DFT results

[TPSS] TiVGaAl [Pmmm]: theoretical VBM–CBM gap = 0.00 eV
[PET-OMat-S (machine-learned potential)] MnInCd [Pmmm]: ΔHf = 0.16 eV per atom
[PBEsol] ZnSiPAs [Cc]: average volume per atom = 19.9 Å³/atom
[DD-RSH-CAM] BaAl2Te4 [Cccm]: theoretical minimum direct energy gap = 2.751 eV
[r2SCAN] Ba2ZrTiO6 [Fm-3m] (remark: doubtful: two programs disagree under PBEsol): static dielectric constant ε0 = 126.3
[LAK] L21 HfRh2Al: ΔHf = -1.06 eV per atom
[HSE06] Ba4Hg2BiAsSb2 [Pm]: average volume per atom = 36.8 Å³/atom
[r2SCAN] In2Al3GaAs4P2 [Cm]: ΔHf = -0.50 eV per atom
[r2SCAN] InAl3P3As [P3m1]: wavenumber of the lowest-lying optical phonon at the Brillouin zone centre (negative if imaginary) = 58.47 cm-1
[MACE-MPA-0 (machine-learned potential)] Ba3InO5 [I4/mcm]: average volume per atom = 19.2 Å³/atom
[TASK] GaSi2HS [P3m1]: conduction-band effective mass = 0.29 m_0
[PBEsol] InGa3AlP5 [Imm2] (remark: doubtful): orientationally averaged electronic relative permittivity εr,∞ = 10.31, mean κ_lat (T = 300 K) = 31.71 W m⁻¹ K⁻¹, Tr(κL)/3 at 300 K with zero isotopic mass variance = 32.57 W m⁻¹ K⁻¹, zero-frequency electronic refractive index (directional average) = 3.211
[SCAN] ZrNiSi [Imma]: average volume per atom = 14.2 Å³/atom
[GAM] CaAuSb [P63mc] (remark: doubtful: this method may have relaxed the cell to another structure than the given one): bulk modulus B0 = 41 GPa
[HSE06] AlInGa2N2As2 [Pm]: theoretical VBM–CBM gap = 0.48 eV
[r2SCAN] stannite-type Cu2ZnGeTe4, -1.5% uniaxial strain along [110]: energy relative to the unstrained structure = 1.361 meV per atom, longitudinal stress in uniaxial tension (+) or compression (−) = -1.060 GPa
[DD-r2SCANH] YAuS2 [R-3m]: theoretical minimum direct energy gap = 3.921 eV
[r2SCAN+rVV10] Ta2Ni4Al3Ge3 [I4/mmm]: density of electronic states g(E) within roughly 0.4 eV on either side of the Fermi level = 0.290 states/eV per atom
[RPA@PBEsol] Fe2Ni2Al [R-3m] (remark: doubtful: it includes the strain energy of another functional's geometry): ΔHf = -0.22 eV per atom
[MACE-MPA-0+D3(BJ) (machine-learned potential)] HfZr2S2Se4 [P3m1], at 1.5 GPa (remark: without LO-TO splitting): highest-frequency Γ mode without LO–TO splitting = 317 cm-1
[AM05] ZrRuAl [Cmcm]: theoretical VBM–CBM gap = 0.00 eV
[r2SCAN] Na2LiTlI4 [Cmmm], -0.5% biaxial strain in the (010) plane: unit-cell edge length a = 9.295 Å, lattice constant b = 13.09 Å, lattice parameter c = 4.520 Å, mass density = 4.620 g/cm^3, avg. NN distance rNN = 3.159 Å, d_min(Tl–first shell) = 3.445 Å
[r2SCAN] ZrAlC2 [P4/mmm]: ΔHf = -0.11 eV per atom
[r2SCAN+SOC] HgMoO4 [C2/c], -1.2% biaxial strain in the (100) plane: average volume per atom = 13.6 Å³/atom; vs measured: unstrained HgMoO4 (C2/c): volume 13.58 Å³/atom (diffraction)